DFT results

Q: What does DFT (PBEsol) give for Ti3C2 MXene (P63/mmc) (under 4 GPa pressure)?
A: The theoretical band-gap energy is 0.00 eV.

Task: estimate the PET-OMAD-S (machine-learned potential) result for Li4PdCdIn2 (R3m).
Answer: volume per atom 17.0 Å³/atom

Q: What does rSCAN give for Si2CGe (Cm)?
A: The theoretical band-gap energy is 0.00 eV.

Q: What does HSE06@PBE give for a 2D slab of HfSSe?
A: The theoretical min. direct gap is 2.575 eV.

Q: What does PET-OMat-S (machine-learned potential) give for LiAlO2 (R3m) (under 4.5 GPa pressure)?
A: The volume per atom is 8.8 Å³/atom.
In experiments on LiAlO2 (P41212) at ambient pressure, the volume is 10.52 Å³/atom (diffraction).

Q: What does DFT (PBEsol) give for YInN2 (P3m1) (remark: doubtful)?
A: The hole effective mass (harmonic mean over directions) is 0.442 m₀.

Task: estimate the PET-OMat-S+D3(BJ) (machine-learned potential) result for BiYO2Te (I4mm) (uniaxially strained by +1.6% along [100]).
Answer: volume per atom 19.6 Å³/atom

Q: What does DFT (PBEsol) give for MgNiZn (Imma) (under 3 GPa pressure)?
A: The unit-cell parameter a is 4.867 angstrom, the cell length b is 5.021 angstrom, the lattice parameter c is 6.717 angstrom, the density ρ is 6.004 g/cm³ and the mean nearest-neighbour (NN) spacing is 2.537 angstrom.

Q: What does DFT (PBE) give for RbSnBr2I (P4/mmm)?
A: The conduction-band effective mass is 0.08 m₀.

Task: estimate the r²SCAN+rVV10 result for InGaSSe (R3m) (uniaxially strained by -1.5% along [11-20]).
Answer: hole effective mass (harmonic mean over directions) 0.337 m₀

Task: estimate the DFT (PBE) result for RuRhAl2 (P4/mmm).
Answer: frequency of the lowest Γ-point optical mode (negative values denote imaginary frequencies) 137.7 cm⁻¹

Task: estimate the r²SCAN+D3(BJ) result for ordered InSe0.75S0.25 (Cm).
Answer: formation energy from the elements -0.68 eV atom⁻¹

Q: What does DFT (PBEsol) give for CoNiGeS4 (Cm)?
A: The density ρ is 4.633 g/cm³, the mean nearest-neighbour (NN) spacing is 2.205 angstrom, the unit-cell parameter a is 11.57 angstrom, the cell length b is 3.404 angstrom, the lattice parameter c is 5.940 angstrom and the β angle of the conventional unit cell is 102.5 °.

Task: estimate the HSE06@PBE result for Tl2SnCl6 (Fm-3m) (+1.6% biaxial strain in the (110) plane).
Answer: theoretical min. direct gap 3.751 eV

Q: What does GFN1-xTB (tight binding) give for In2Ga3AlN6 (Cm)?
A: The frequency of the lowest Γ-point optical mode (negative values denote imaginary frequencies) is 64.27 cm⁻¹.

Q: What does DFT (PBE) give for Cs2MnS2 (Ibam) (uniaxially strained by +1.5% along [001])?
A: The theoretical band-gap energy is 1.03 eV.

Task: estimate the PBE0@PBE result for Sb2S3 (C2/m) ((001) plane strained biaxially by +1.5%).
Answer: theoretical band-gap energy 1.85 eV
In experiments on unstrained Sb2S3 (antimonite, Pnma), the band gap is 1.7 eV.

Q: What does MACE-MPA-0 (machine-learned potential) give for brookite TiO2 (Pbca)?
A: The bulk elastic modulus is 184 GPa.
In the lab, TiO2 (tetragonal) shows a bulk modulus of 210.6 GPa (single crystal, 293 K, Reuss value from single-crystal elastic constants).

Q: What does DFT (LDA) give for Zr2GeSiO8 (I-4) (uniaxially strained by -3% along [100])?
A: The hole effective mass (harmonic mean over directions) is 1.317 m₀, the E_strain is 8.788 meV atom⁻¹ and the applied uniaxial stress (σ > 0 for tension) is -9.086 GPa.

Task: estimate the HSE06@PBE result for PbSrHf2O6 (P4/mmm) (under 3 GPa pressure).
Answer: theoretical min. direct gap 4.664 eV

Q: What does PET-OMAD-S (machine-learned potential) give for TaNbC2 (Ama2)?
A: The volume per atom is 11.3 Å³/atom.

Q: What does DFT (PBE) give for zinc-blende ZnSe (F-43m) ((001) plane strained biaxially by -4.5%)?
A: The density ρ is 5.302 g/cm³, the mean nearest-neighbour (NN) spacing is 2.454 angstrom, the shortest center-to-vertex distance in the Se coordination polyhedron is 2.454 angstrom, the longest Se bond length in the first coordination shell is 2.454 angstrom and the relative change in the (001) interplanar spacing is 5.014 %.
Experiment gives unstrained ZnSe (F-43m) a density of 5.27 g/cm³ (300 K).

Q: What does r²SCAN+D4 give for In3Ga2P3As2 (R3m) (at 2 GPa)?
A: The volume per atom is 23.7 Å³/atom.

Q: What does GFN1-xTB (tight binding) give for CuPt-ordered InGaP2 (R3m) (-0.75% biaxial strain in the (0001) plane)?
A: The frequency of the lowest Γ-point optical mode (negative values denote imaginary frequencies) is 53.01 cm⁻¹.

Q: What does revPBE give for KLiTa2O6 (R3) (under 6 GPa pressure)?
A: The volume per atom is 12.2 Å³/atom.

Task: estimate the DFT (PBE) result for Sr2FeVO6 (P4/mmm).
Answer: density of states N(E) averaged over approximately EF ± 0.2 eV 0.271 states/eV per atom, spin polarization near the Fermi level -33.17 % and largest local magnetic moment (spin contribution) 2.632 μB

Q: What does DFT (PBE) give for CrTiCN (Pmmm) (+1.2% biaxial strain in the (001) plane)?
A: The density of states N(E) averaged over approximately EF ± 0.4 eV is 0.212 states/eV per atom, the largest local magnetic moment (spin contribution) is 2.291 μB, the E_strain is 4.742 meV atom⁻¹ and the mean in-plane stress (negative in compression) is 6.722 GPa.

Q: What does SevenNet-l3i5+D3(BJ) (machine-learned potential) give for LuAl3O6 (R-3) (remark: without LO-TO splitting)?
A: The highest optical phonon frequency at Γ is 782 cm⁻¹.

Q: What does DFT (PBEsol) give for GaAlN2 (P3m1) (+1% uniaxial strain along [0001])?
A: The unit-cell parameter a is 3.140 angstrom, the lattice parameter c is 5.146 angstrom, the density ρ is 4.712 g/cm³, the mean nearest-neighbour (NN) spacing is 1.914 angstrom, the shortest center-to-vertex distance in the N coordination polyhedron is 1.907 angstrom and the longest N bond length in the first coordination shell is 1.970 angstrom.

Task: estimate the DFT (PBEsol) result for BaSbCl (Cc) (uniaxially strained by +0.5% along [010]).
Answer: frequency of the lowest Γ-point optical mode (negative values denote imaginary frequencies) 30.23 cm⁻¹

Q: What does DFT (PBE) give for In6PAs4Sb (R3) (uniaxially strained by +1% along [1-100])?
A: The volume per atom is 30.2 Å³/atom.

Task: estimate the PBE+D3(BJ) result for SnPtS4 (P2/m) ((100) plane strained biaxially by -1%).
Answer: frequency of the lowest Γ-point optical mode (negative values denote imaginary frequencies) 101.0 cm⁻¹